First-principles data

We ran HSE06 on a neutral Ti-on-Nb antisite in HfTi4NbN6 in P4mm (48-atom cell) and found that its density of electronic states g(E) within roughly 0.4 eV on either side of the Fermi level is 0.330 states/eV per atom.
We ran DD-r²SCANH on Mn substituting for Zn (site 1 of 2) in Mg2CdZn2O5 in Imm2 (1 in 10) and found that its calculated largest Eg near the Fermi energy is 2.963 eV, its calculated E_LUMO − E_HOMO is 2.963 eV, its total magnetization of the cell is 5 μ_B and its maximum local spin moment is 4.298 μ_B.
We ran BEEF-vdW on the (010) surface plane of Pb2SeTe in C2/m, #12 (film 17.8 angstroms in thickness) (remark: doubtful: it includes the strain energy of another functional's geometry) and found that its surface formation energy is 0.30 J/m^2.
We ran SevenNet-l3i5 (machine-learned potential) on WPd2Ag intermetallic in P4/mmm, #123 and found that its E_f is -0.05 eV per atom.
When Zn4SeTe3 in P3m1 is calculated with rSCAN (remark: doubtful: it includes the strain energy of another functional's geometry), the E_f is -0.61 eV per atom.
We ran HSE06 on neutral interstitial nitrogen in hafnium zirconium titanium nitride Hf3Zr3Ti2N8 in Cm, #8 (cell size N_atoms = 48) and found that its density of electronic states g(E) within roughly 0.4 eV on either side of the Fermi level is 0.265 states/eV per atom.
We ran HISS on the (010) surface plane of zirconium cobalt germanide Zr2CoGe in P2_1/m, #11 (film 11.2 angstroms in thickness) and found that its calculated band gap is 0.00 eV.
When a mercury-on-silver substitution (site 1 of 2) in Ag2GeS3 in Cc, #9 (sublattice concentration 1/12) is calculated with r2SCAN, the calculated largest Eg near the Fermi energy is 0.521 eV and the calculated E_LUMO − E_HOMO is 0.000 eV. Measurements on undoped Ag2GeS3 (Cmc21) find a band gap of 1.98 eV (optical absorption edge).
We ran PBEsol on a neutral copper vacancy in Au5Ag2Cu intermetallic in C2/m, #12 (cell size N_atoms = 32) and found that its density of electronic states g(E) within roughly 0.4 eV on either side of the Fermi level is 0.284 states/eV per atom.
When the (100) surface plane of Zn3SSeTe in Imm2, #44 (film 6.1 angstroms in thickness) is calculated with PET-OMAD-S (machine-learned potential), the surface formation energy is 0.39 J/m^2.
We ran evGW0@r²SCAN on AlBNP in P3m1, #156 and found that its calculated band gap is 2.37 eV.
We ran HSE06 on a phosphorus-on-sulfur substitution in tantalum niobium indium sulfide Ta2NbIn2S6 in C2, #5 (sublattice concentration 1/18) and found that its density of electronic states g(E) within roughly 0.4 eV on either side of the Fermi level is 0.261 states/eV per atom.
We ran r²SCAN+D3(BJ)-ATM on the (11-20) surface of CsRhSe2 in P-3m1 (11.6 Å film) and found that its conduction band minimum below the vacuum level is 2.53 eV.
When a magnesium-on-thallium substitution in thallium chloride TlCl in Fm-3m, #225 (sublattice concentration 1/16) is calculated with RS-DDH (remark: doubtful), the total magnetization of the cell is 0.000 μ_B and the maximum local spin moment is 0.000 μ_B.
When a neutral selenium vacancy (next to 1 Cu and 3 Ti) in copper titanium indium selenide CuTi4InSe8 in I-4m2, #119 (cell size N_atoms = 28) is calculated with BLYP, the density of electronic states g(E) within roughly 0.4 eV on either side of the Fermi level is 0.567 states/eV per atom, the spin polarization P close to the Fermi level is 48.82 %, the total magnetization of the cell is 6.712 μ_B and the maximum local spin moment is 0.871 μ_B.
When the (110) surface plane of CePdIn4 intermetallic in Cmcm, #63 (film 4.4 angstroms in thickness) is calculated with PBEsol+D3(BJ), the magnetic moment per atom is 0.18 μB per atom.
When the (11-20) surface plane of Ti4InGeC2 in P-6m2, #187 (film 7.7 angstroms in thickness) is calculated with r2SCAN, the density of electronic states g(E) within roughly 0.2 eV on either side of the Fermi level is 0.554 states/eV per atom.
We ran PBEsol on the (10-10) surface plane of niobium manganese arsenide NbMnAs in P-62m, #189 (film 11.1 angstroms in thickness) (remark: not the ground state; doubtful) and found that its mean nearest-neighbor separation is 2.475 Å, its slab thickness between the outermost nuclei is 9.633 Å and its minimum atomic pair distance r_min is 2.367 Å.
We ran PBEsol on a neutral Ti vacancy in TiCrCo2 in P4/mmm (32-atom cell, from the pure elements) and found that its formation energy E_f is 3.49 eV.
When the (110) surface plane of Ti6C3N2 in C2/m, #12 (film 8.7 angstroms in thickness) is calculated with r2SCAN, the work function Φ is 2.86 eV.
When BaIrIn2 intermetallic in R3m, #160 is calculated with PBEsol, the lowest zone-center optical phonon frequency (negative if imaginary) is 70.18 cm^-1.
We ran HSE12s on Si2GeSn in Pmm2, #25 and found that its density of electronic states g(E) within roughly 0.4 eV on either side of the Fermi level is 0.063 states/eV per atom.
We ran r2SCAN on La3RhAu in Cmcm and found that its unit-cell edge length a is 4.133 Å, its lattice parameter b is 13.59 Å, its lattice constant c is 10.71 Å, its ρ is 7.913 g cm⁻³, its mean nearest-neighbor separation is 2.915 Å and its minimum atomic pair distance r_min is 2.864 Å.
We ran r2SCAN on the (010) surface plane of potassium mercury telluride K2HgTe2 in C2/m, #12 (film 10.6 angstroms in thickness) and found that its surface formation energy is 0.14 J/m^2.